First-principles data

| formula | space group | system | functional | remark | result | experiment |
|---|---|---|---|---|---|---|
| potassium hexafluoroarsenate | R-3 | -1.5% uniaxial deformation along [0001] | r²SCAN | - | cell parameter a 7.327 Å; length of lattice vector c 7.061 Å; mass density 3.460 g/cm³; mean nearest-neighbour distance 1.881 Å; minimum distance from F to its nearest neighbors 1.740 Å; maximum first-shell F–neighbour separation r_max 1.740 Å | unstrained KAsF6 (R-3): a = 7.348, c = 7.274 Å (291 K, diffraction) |
| ordered Sc0.2Al0.8N | I-4m2 | - | PET-MAD-S 1.6+D3(BJ) (machine-learned potential) | - | ΔE_f -1.68 eV atom⁻¹ | - |
| ordered Mg0.2Cd0.8S0.4Se0.6 | Imm2 | - | AM05 | doubtful: it includes the strain energy of another functional's geometry | ΔE_f -0.71 eV atom⁻¹ | - |
| MoAl2 intermetallic | Pmmn | - | optPBE-vdW | - | average DOS within approximately ±0.2 eV of the Fermi level 0.350 states/eV per atom | - |
| MoRh2Zn intermetallic | I4/mmm | - | PET-OMAD-S (machine-learned potential) | - | shear modulus (VRH average) 93.27 GPa; Young's modulus E in the Hill approximation 247.4 GPa; elastic stiffness constant C11 312.6 GPa; elastic stiffness constant C12 196.0 GPa; elastic stiffness constant C13 195.0 GPa; elastic stiffness constant C33 337.1 GPa | - |
| Hf2V3Cr intermetallic | R-3m | - | HSE06 | - | V/N 15.7 Å³ per atom | - |
| Ag2CaSiSe4 | I222 | - | PBEsol | - | ΔE_f -0.66 eV atom⁻¹ | - |
| CsLiSnF6 | P312 | on the lattice of CsLiTiF6 | PBEsol | - | frequency of the lowest Γ-point optical mode (negative values denote imaginary frequencies) 53.93 cm^-1; direction-averaged optical dielectric constant 2.092; direction-averaged n(0) 1.446; birefringence Δn (n_e − n_o) 0.005 | - |
| sodium bismuth selenide NaBiSe2 | R-3m | in the NaErSe2 lattice | v2-sregTM | - | calculated minimum vertical band gap 1.490 eV | - |
| Ba3CaO4 | Cmmm | on the lattice of Sr3CaO4 | PBEsol | - | calculated bandgap 0.77 eV | - |
| Ag5Al intermetallic | P4/mmm | +1.5% uniaxial deformation along [100] | PET-OMAD-S (machine-learned potential) | - | frequency of the lowest Γ-point optical mode (negative values denote imaginary frequencies) 55.93 cm^-1 | - |
| LuTiAl6 intermetallic | P-6m2 | - | r2SCAN+D3(BJ) | - | ΔE_f -0.36 eV atom⁻¹ | - |
| AlInBSb3 | Pmn21 | - | r²SCAN | - | V/N 26.9 Å³ per atom | - |
| ordered Mg0.4Cd0.6S | R3m | - | r²SCAN | - | frequency of the lowest Γ-point optical mode (negative values denote imaginary frequencies) 31.49 cm^-1; direction-averaged optical dielectric constant 4.707; direction-averaged n(0) 2.170; birefringence Δn (n_e − n_o) -0.013 | - |
| Ti3SeS5 | R3 | - | rev-vdW-DF2 | doubtful: it includes the strain energy of another functional's geometry | ΔE_f -1.41 eV atom⁻¹ | - |
| Y3NiIn2Al3 | P-62m | - | PBEsol | - | ρ(300 K) 30.4 μΩ·cm | - |
| Mo4Ag | I4/m | - | HISS | - | calculated bandgap 0.00 eV | - |
| beta-beryllia | - | +4.5% [100] uniaxial strain, lateral dimensions fixed | Tersoff (force field) | - | ΔE vs. the undeformed cell 18.64 meV/atom; axial stress under uniaxial loading (tensile positive) 15.87 GPa | - |
| TiNi6Si4 | P-6m2 | - | PBEsol | without LO-TO splitting | ω_max(Γ) 459 cm^-1 | - |
| Li2TeIBr5 | Cm | -2% uniaxial deformation along [100] | rVV10 | - | V/N 28.8 Å³ per atom | - |
| IrPtAl2 | Fm-3m | - | HISS | doubtful: the cell is unstable against strain in DFT | elastic stiffness constant C11 -17.43 GPa; elastic stiffness constant C12 359.1 GPa; elastic stiffness constant C44 118.7 GPa | - |
| MgHf2Au3 intermetallic | P4/mmm | pressure: 2.5 GPa | PBEsol | - | average DOS within approximately ±0.2 eV of the Fermi level 0.730 states/eV per atom | - |
| tantalum(V) oxide | Cmmm | pressure: 4.5 GPa | HLE17 | - | calculated bandgap 2.34 eV | Ta2O5 (phase not stated) at ambient pressure: band gap 4.2 eV (300 K) |
| cooperite (platinum monosulfide) | - | biaxially strained by -3% in the (100) plane | PET-MAD-S 1.6 (machine-learned potential) | - | frequency of the lowest Γ-point optical mode (negative values denote imaginary frequencies) 101.9 cm^-1 | - |